Simulation summary

Experimentally, MnTiO3 (R-3) has a volume of 10.89 Å³/atom (diffraction). When pyrophanite (MnTiO3) (space group R-3) is calculated with GGA-PBEsol, the V/N is 10.6 Å³ per atom.

We ran GGA-PBE on cubic NaHgH$_{3}$ (space group Pm$\bar{3}$m) (remark: doubtful: it includes the strain energy of another functional's geometry) and found that its E$_{f}$ is 0.18 eV per atom.

We ran GGA-PBEsol on hexagonal LaMn$_{2}$Co$_{3}$ (space group P6/mmm) (remark: doubtful) and found that its magnetization M is 1.13 μB/atom.

When orthorhombic Ta$_{2}$Mo$_{2}$GeSi$_{7}$ (space group Imm2) is calculated with PET-OMat-S (machine-learned potential), the lowest zone-center optical phonon frequency (negative if imaginary) is 130.6 1/cm.

We ran GGA-PBEsol on orthorhombic Fe$_{5}$Co$_{3}$PtNi (space group Amm2) (-2% biaxial strain in the (001) plane) and found that its magnetization M is 1.82 μB/atom.

When GaN (P63mc) is measured, the band gap is 3.39 eV (2H, direct). When wurtzite GaN (space group P6$_{3}$mc) is calculated with GW (G₀W₀@LDA), the calculated minimum vertical band gap is 3.238 eV.

We ran r²SCAN on trigonal InAl$_{2}$As$_{2}$Bi (space group P3m1) (on the lattice of InAl2As2Sb) and found that its C$_{33}$ is 122.5 GPa, its C$_{44}$ is 22.07 GPa, its Poisson's ratio (Voigt–Reuss–Hill average) is 0.316, its longitudinal acoustic velocity (polycrystalline average) is 4.176 km s⁻¹, its transverse sound velocity v$_{t}$ of the polycrystalline aggregate is 2.166 km s⁻¹ and its Debye temperature derived from elastic moduli is 241.6 K.

We ran HSEsol on VCuI2F (space group P2/m) (on the lattice of VCuBr2F) and found that its calculated E$_{g}$ is 1.32 eV.

We ran PBE+D3(BJ) on BiSb3Te6 (space group Cm) (remark: doubtful: the k-mesh, or the interpolation on it, may be too coarse) and found that its density of states N(E) averaged over approximately E$_{F}$ ± 0.2 eV is 0.042 states/eV per atom.

When tetragonal Li$_{2}$TaSbO$_{6}$ (space group P4/m) (at 12 GPa) is calculated with SCAN, the calculated E$_{g}$ is 2.53 eV.

When MnP-type ZrTe (space group Pnma) (+1% uniaxial strain along [100]) is calculated with GGA-PBE, the d$_{max}$ from Zr to its first coordination shell is 3.247 Å and the average strain perpendicular to the loading direction is -0.404 %.

When orthorhombic TiWO$_{5}$ (space group Amm2) (-1.2% biaxial strain in the (001) plane) is calculated with PET-OMAD-S (machine-learned potential), the energy difference ΔE with respect to the unstrained lattice is 5.971 meV atom⁻¹ and the average in-plane stress (tensile positive) is -6.285 GPa.

We ran r²SCAN on trigonal AuPdSn$_{2}$ (space group P$\bar{3}$m1) and found that its density of states N(E) averaged over approximately E$_{F}$ ± 0.2 eV is 0.322 states/eV per atom and its Fermi velocity averaged over the Fermi surface is 10.25 10⁵ m/s.

When orthorhombic KLaSn$_{2}$O$_{6}$ (space group Amm2) is calculated with HSE06@PBE, the calculated minimum vertical band gap is 3.240 eV.

When rhombohedral Bi$_{2}$Se$_{3}$ (space group R$\bar{3}$m) is calculated with PET-OMat-S+D3(BJ) (machine-learned potential), the lowest zone-center optical phonon frequency (negative if imaginary) is 41.27 1/cm.

We ran GGA-PBEsol on monoclinic GaAlO$_{3}$ (space group Cm) (-0.75% biaxial strain in the (100) plane) and found that its d$_{max}$ from O to its first coordination shell is 2.048 Å and its (100) out-of-plane strain is 0.913 %.